Calculated properties

Compound, Symmetry, System, lab value, Theory, Result
NbOCl₃, "Ama2, no. 40", -, NbOCl3 (P42/mnm): density = 3.05 g/cm³, DFT (r2SCAN), density 2.51 g cm⁻³; atomization energy per atom 4.52 eV atom⁻¹
Hg₃HfTe₂F₆, "P-3m1, no. 164", -, -, derived from perturbation theory for the dielectric response (r²SCAN), difference between the in-plane principal refractive indices 0.000
Na2ThF6, P321, -, -, DFT (r2SCAN), density 5.54 g cm⁻³; energy relative to competing phases -34 meV per atom; atomization energy per atom 5.32 eV atom⁻¹
Li₅Pt₂, "P4/mbm, no. 127", -, -, "r²SCAN+rVV10, from the Fermi surface", average Drude plasma frequency 5.42 eV
K2NiS2, Immm, -, -, r²SCANh, net spin moment 0.00 μB/atom
AgIn₅Te₈, "P-42m, no. 111", -, "AgIn5Te8 (alloy, I-42m): band gap = 0.99 eV (UV-vis absorption)", hybrid DFT (HSE06), computed minimum direct band gap 1.10 eV
SrTl₃, "Pm-3m, no. 221", -, -, DFT (PBEsol), volume per atom 29.0 Å³/atom
Sn₂TeI₂, "R-3m, no. 166", -, -, DD-r²SCANH with spin-orbit coupling, computed VBM–CBM gap 1.14 eV
KAg2P, P4/nmm, -, -, hybrid DFT (HSE06), computed VBM–CBM gap 1.21 eV
ZnIn₂Se₂S₂, "C2, no. 5", -, -, optB86b-vdW, density 4.82 g cm⁻³; energy relative to competing phases 11 meV per atom
MoNiP₂, "P6₃/mmc, no. 194", -, -, "r²SCAN, from the Fermi surface", average Drude plasma frequency 3.40 eV
Nb₃As₂Se₅, "I-43m, no. 217", -, -, hybrid DFT (HSE06), E_form -0.80 eV atom⁻¹
La₃CuGe₂, "Pnma, no. 62", -, -, DFT (r2SCAN), density 6.44 g cm⁻³; energy relative to competing phases 28 meV per atom; atomization energy per atom 4.67 eV atom⁻¹; DOS at EF 0.42 per eV per atom
Sc₆IrSb₂, "P-62m, no. 189", -, -, DFT (PBE), net spin moment 0.00 μB/atom
CsHgScTe₃, "Cmcm, no. 63", -, -, DFT (r2SCAN), static dielectric constant κ 25.6
YRh₂B₂C, "I4/mmm, no. 139", -, -, isotropic Eliashberg theory in PBEsol, superconducting critical temperature Tc from the isotropic Eliashberg equations 0.2 K
ThB2, P6/mmm, -, -, "phonons alone in r²SCAN, at 300 K", r2SCAN electron mean free path at 300 K 13.3 nm
La(HF2)3, Pm-3, -, -, hybrid DFT (HSE06), energy relative to competing phases 13 meV per atom
RhGaGe, "F-43m, no. 216", "wavelength: 800, thickness: 10", -, DFT (PBEsol), chroma C* 5; solar absorptivity of a planar surface 33 %; visible light transmittance of a film 10 nm thick 29 %; spectral bandwidth of optical hyperbolicity 0.00 eV; difference in reflectivity between polarization directions at a wavelength of 800 nm 0 points
NaZn₂GaTe₄, "I-42m, no. 121", -, -, DD-RSH-CAM with spin-orbit coupling, computed VBM–CBM gap 2.21 eV
Hf6IrAl2, P-62m, -, -, DFT (r2SCAN), density 12.11 g cm⁻³; energy relative to competing phases 12 meV per atom; atomization energy per atom 6.32 eV atom⁻¹; DOS at EF 0.88 per eV per atom
Hf2BCl2, R-3m, "wavelength: 633, thickness: 10", -, r²SCAN+rVV10, chroma C* 21; solar absorptivity of a planar surface 61 %; T_vis (10 nm film) 66 %; spectral bandwidth of optical hyperbolicity 1.01 eV
Li₂Ni₃Si₄, "P-3m1, no. 164", -, -, DFT (r2SCAN), net spin moment 0.00 μB/atom
Sr₂RuRh₄B₄, "Fmmm, no. 69", -, -, anisotropic Eliashberg theory in r²SCAN, superconducting transition temperature from anisotropic Eliashberg theory with the r2SCAN functional 10.2 K